TiTa2W8 (C2/m) | MACE-MPA-0 (machine-learned potential) | lowest optical phonon at the zone centre (negative if imaginary) 104.5 cm⁻¹
KAgCdS2 (P2/c), neutral S self-interstitial, 30-atom cell | r²SCAN | theoretical widest gap near the Fermi level 2.349 eV | theoretical gap between filled and empty levels 2.349 eV; vs measured: undoped KAgCdS2 (alloy, P-3m1): band gap = 1.92 eV (diffuse reflectance)
Sc2SbTe (R3m) | r²SCAN | density of states within about 0.4 eV of the Fermi level 0.545 states/eV per atom
alpha-vanadium pentoxide (Pmmn), (100) surface, 8.8 Å film | r²SCAN | electron affinity 5.70 eV; vs measured: V2O5 (Pmmn): electron affinity = 6.46 eV
ordered Hf0.5Zr0.5Si (P4/mmm), (110) surface, 13.3 Å film | LDA (VWN) (remark: doubtful: it includes the strain energy of another functional's geometry) | surface energy 1.35 J/m2
A15 Mo3Al (Pm-3n), Pd dopant on an Al site, 1 in 8 | r²SCAN | lattice constant a 4.951 Å | mean distance from the doped site to its 12 nearest neighbours 2.778 Å | change in volume per atom 0.340 %
TaNiSi (P-62m), (10-10) surface, 5.3 Å film | HSE (remark: doubtful: it includes the strain energy of another functional's geometry) | surface energy 3.04 J/m2
PbSnS2 (P-3m1), (10-10) surface, 4.7 Å film | HISS | theoretical smallest direct gap 1.391 eV
CaRh6As4 (P-6m2), neutral As monovacancy (6-fold site), 33-atom cell, from the pure elements | r2SCAN+D3(BJ)-ATM | formation energy 2.96 eV
Pt2Pd4GeSi2 (P1), neutral Pd-on-Pt antisite (3-fold site), 27-atom cell | r²SCAN | mean outward shift of the defect site's first shell of neighbours 0.030 Å | largest shift of a host atom 0.109 Å
K2HgGeSe4 (I-42m) | PET-OMat-S+D3(BJ) (machine-learned potential) | bulk modulus 24 GPa
Ba2NiB2O6 (C2/m), (100) surface, 12.3 Å film | HSE | theoretical band gap 3.97 eV
Ag2SiTe3 (P21/c), neutral Si self-interstitial, 24-atom cell | GGA-PBEsol | largest shift of a host atom 2.284 Å
Sc6Ag5Cu (Immm), neutral Ag monovacancy (next to 6 Ag and 8 Sc), 24-atom cell | r²SCAN | mean outward shift of the defect site's first shell of neighbours -0.002 Å | largest shift of a host atom 0.088 Å
Ti2NbCN2 (I4mm), neutral N monovacancy (next to 4 Nb and 2 Ti), 54-atom cell | HSE | density of states within about 0.4 eV of the Fermi level 0.277 states/eV per atom
Y6C2NTe3 (C2/m), (010) surface, 11.3 Å film | HSE | theoretical band gap 0.00 eV
AgIn4 (I4/mmm), neutral interstitial C atom, 25-atom cell | r²SCAN | largest shift of a host atom 0.197 Å
GaAl3Sb4 (Pmm2), neutral Al vacancy (site 1 of 2), 32-atom cell | r²SCAN | mean outward shift of the defect site's first shell of neighbours -0.170 Å | largest shift of a host atom 0.184 Å
Ru2Ir3Zn (P4/mmm), (110) surface, 7.6 Å film | HSEsol | density of states within about 0.2 eV of the Fermi level 0.721 states/eV per atom
Co2AgAl3 (P4/mmm), (110) surface, 4.0 Å film | HSE (remark: doubtful: it includes the strain energy of another functional's geometry) | surface energy 1.34 J/m2
La7Bi3N2 (I4/mmm), neutral Bi monovacancy (12-fold site), 24-atom cell | r²SCAN | mean outward shift of the defect site's first shell of neighbours -0.017 Å | largest shift of a host atom 0.053 Å
CuGePS (R3m) | HSE (remark: doubtful: it includes the strain energy of another functional's geometry) | formation energy -0.30 eV/atom
SrCuBi (P63/mmc), (11-20) surface, 9.2 Å film | r²SCAN | ionization energy 3.73 eV
Ag2Au2Sn (Cm) | WC (remark: doubtful: it includes the strain energy of another functional's geometry) | energy of mixing from Ag4Sn and Au4Sn in the I4/m structure -44.67 meV/atom
Ni5Ge (Cmmm) | GGA-PBEsol | formation energy -0.20 eV/atom
Tl2HgBr4 (C2/m), (100) surface, 11.8 Å film | HSE | theoretical band gap 2.84 eV
Cu3GeTe4 (I-42m), neutral Cu vacancy (site 1 of 2), 32-atom cell, from the pure elements | vdW-DF3-opt1 (remark: doubtful: it includes the strain energy of another functional's geometry) | formation energy 0.58 eV
Au8Ge (I4/mmm) | GGA-PBEsol | lowest optical phonon at the zone centre (negative if imaginary) 46.94 cm⁻¹
RhNi4 (I4/m), (110) surface, 4.0 Å film | LDA | work function 4.30 eV
SrZn2InGa (Imm2), (010) surface, 8.7 Å film | r2SCAN+D4 | surface energy 0.99 J/m2
PdNi7Ge2Si6 (Pm) | HSE03 | density of states within about 0.4 eV of the Fermi level 0.236 states/eV per atom
BaTlAs (P3m1), (11-20) surface, 6.9 Å film | GGA-PBEsol | surface energy 0.50 J/m2